DFT results

Within HSE06, BaMoO4 (space group P21/m) is found to have a calculated minimum direct energy gap of 5.850 eV. In the lab, BaMoO4 (I41/a) shows an optical gap of 4.43 eV (at an unstated temperature, by optical absorption, on a single crystal).
Within HISS, monoclinic CdSnGe2O6 (space group C2/c, No. 15) is found to have a calculated minimum direct energy gap of 2.560 eV and a harmonic mean of the directional hole effective masses of 1.341 m_0.
The (010) surface plane of orthorhombic MgHg2S3 (space group Imm2, No. 44) (d_slab = 18.4 Å) was studied in HSE06, where its calculated minimum direct energy gap equals 1.822 eV.
The (10-10) surface plane of rhombohedral Ag3AuSe2 (space group R32, No. 155) (d_slab = 6.3 Å) was studied in MS-B86bl, where its calculated minimum direct energy gap equals 1.234 eV. Measurements on bulk Ag3AuSe2 (I4132) find a band gap of 0.9 eV (powder, diffuse reflectance).
Within HSE06, the (100) surface plane of tetragonal Ba2MgF6 (space group I4/mmm, No. 139) (d_slab = 4.0 Å) is found to have a calculated minimum direct energy gap of 8.279 eV.
A (110) film of MgGeO3 (about 8 Å thick, with S for the outermost O) was studied in HISS, where its calculated minimum direct energy gap equals 2.353 eV.
Within PBEsol, the (110) surface plane of tetragonal Mg2STe (space group I-42d, No. 122) (d_slab = 10.7 Å) is found to have a calculated minimum direct energy gap of 2.527 eV.
Within HISS+SOC, an isolated sheet of monoclinic AsSe2 (space group C2/m, No. 12) (thickness of 3 layers) is found to have a calculated minimum direct energy gap of 1.809 eV.
Within HISS, a sheet of NbPo2H (space group R3m) (3 layers) is found to have a calculated minimum direct energy gap of 1.964 eV.
The (11-20) surface plane of trigonal BaGaGeH (space group P3m1, No. 156) (d_slab = 10.8 Å) was studied in HISS+SOC, where its calculated minimum direct energy gap equals 1.317 eV.
Within HISS, the (100) surface plane of monoclinic TlNbOF4 (space group C2, No. 5) (d_slab = 4.6 Å) is found to have a calculated minimum direct energy gap of 6.715 eV.
Within HISS+SOC, hexagonal Ta3TeI7 (space group P6_3mc, No. 186) is found to have a calculated minimum direct energy gap of 1.370 eV and a harmonic mean of the directional hole effective masses of 1.306 m_0.
Within HSE03, an isolated sheet of orthorhombic LiZnCl3 (space group Cmc2_1, No. 36) (thickness 1 layer) is found to have a calculated minimum direct energy gap of 6.029 eV.
The (11-20) surface plane of trigonal RbMgIrCl6 (space group P312, No. 149) (d_slab = 6.3 Å) was studied in TASK, where its calculated minimum direct energy gap equals 1.565 eV.
Within HSE06, the (110) surface plane of tetragonal Mg2SeTe (space group I-42d, No. 122) (d_slab = 13.1 Å) is found to have a calculated minimum direct energy gap of 3.405 eV.
Within mTASK, orthorhombic Tl3ClBr2 (space group Immm, No. 71) is found to have a calculated minimum direct energy gap of 4.789 eV.